Computed values

hybrid DFT (HSE06) run on Hf2 Mo2 V1 [R-3m], uniaxial [11-20] strain of +3.6%, laterally clamped finished: theoretical band gap = 0.00 eV
DFT (PBEsol) run on Li1 Mg2 Zr2 [I4/mmm] (remark: without LO-TO splitting) finished: highest-frequency Γ mode without LO–TO splitting = 394 cm⁻¹
DFT (PBEsol) run on Ga1 In3 P3 Sb1 [Pm] finished: G_VRH = 30.13 GPa, Young's modulus (Voigt–Reuss–Hill average) = 77.56 GPa, ν (Hill average) = 0.287, empirical-model Hv = 4.550 GPa, isotropic aggregate VP = 4.495 km s⁻¹, S-wave velocity of the polycrystalline material = 2.457 km s⁻¹
AM05 run on Ag3 Sn1 [P6_3/mmc] finished: formation energy from the elements = -0.05 eV per atom; vs observed: Ag3 Sn1 (Pmmn): formation enthalpy = -18.76 kJ/mol (298.15 K, solid-state EMF at 327-427 K)
DFT (PBEsol) run on In1 Nb6 V1 [Pm-3] finished: volume = 17.5 A^3/atom
DFT (PBEsol) run on Al1 Pt2 Sc1 [P6_3/mmc] finished: electron-phonon resistivity at 300 K = 24.3 micro-ohm cm
DFT (r2SCAN) run on Cd1 Hg1 Te4 Zn2 [I-4] (remark: without LO-TO splitting) finished: highest-frequency Γ mode without LO–TO splitting = 177 cm⁻¹
HSE06+D3(BJ) run on ICl [P21/c] finished: theoretical direct band gap = 2.964 eV
N12 run on Al1 As4 In4 Sb1 [R3m], +2.25% [1-100]/[11-20] shear strain finished: theoretical band gap = 0.00 eV
DFT (PBEsol) run on Tl2YbCl4 [I4/mmm] finished: minimum optical phonon frequency ω_min at the Γ point (imaginary modes negative) = -40.47 cm⁻¹
DFT (PBEsol) run on P2 Pd2 Zr1 [P-3m1] finished: C33 = 223.8 GPa, C44 = 75.39 GPa, direction-averaged Drude plasma frequency = 5.719 eV, in-plane Drude plasma frequency = 5.465 eV, Drude plasma energy ħω_p along the c axis = 6.197 eV, (ρλ)_avg over directions = 8.983 10⁻¹⁶ Ω m²
r2SCAN+D3(BJ)-ATM run on Al1 Ba1 Cu2 [P6_3/mmc] finished: volume = 22.6 A^3/atom
rVV10 run on Ge1 S5 Se1 Sn2 [P3m1] finished: formation energy from the elements = -0.38 eV per atom
rigid-ion Morse (force field) run on O9 Sn1 Sr3 Ti2 [P-3m1] finished: incompressibility = 164 GPa
PET-OMat-S (machine-learned potential) run on As1 Ge1 Ru2 Sr1 [I4mm] finished: incompressibility = 76 GPa
PET-MAD-S 1.6 (machine-learned potential) run on Br2 Cl4 Cs2 Sn1 [I4/mmm] finished: G_VRH = 6.17 GPa, Young's modulus (Voigt–Reuss–Hill average) = 15.70 GPa, C11 = 20.70 GPa, C12 = 5.25 GPa, C13 = 9.05 GPa, C33 = 15.82 GPa
hybrid DFT (HSE06) run on Al4 Lu1 S8 Sc1 [C2/m] finished: theoretical band gap = 0.00 eV
DFT (PBEsol) run on Sc3AlN [P63/mmc] finished: C33 = 207.8 GPa, C44 = 39.92 GPa, ν (Hill average) = 0.220, isotropic aggregate VP = 7.034 km s⁻¹, S-wave velocity of the polycrystalline material = 4.213 km s⁻¹, Debye temperature from elastic wave velocities = 536.9 K
hybrid DFT (HSE06) run on ordered TaGe0.5Si1.5 [C2] (remark: doubtful: it includes the strain energy of another functional's geometry) finished: formation energy from the elements = -0.42 eV per atom
DFT (r2SCAN) run on trirutile ZnTa2O6, uniaxially strained by -1.5% along [001] finished: mean ε_trans = 0.528 %
r2SCAN+D3(BJ) run on Cd3 Hg1 Mg1 Se1 Te4 [Cm] (remark: doubtful: it includes the strain energy of another functional's geometry) finished: formation energy from the elements = -0.57 eV per atom
hybrid DFT (HSE06) run on Ni1 Ti1 [P4/nmm] finished: average DOS within approximately ±0.2 eV of the Fermi level = 0.763 states/eV per atom, mean Fermi velocity ⟨vF⟩ = 2.656 10⁵ m/s
hybrid DFT (HSE06) run on Ba4N2HI [R-3m] finished: theoretical direct band gap = 2.070 eV
hybrid DFT (HSE06) run on Nb2V3Al [R-3m], +2.4% biaxial strain in the (11-20) plane, other dimensions held (remark: without LO-TO splitting) finished: highest-frequency Γ mode without LO–TO splitting = 414 cm⁻¹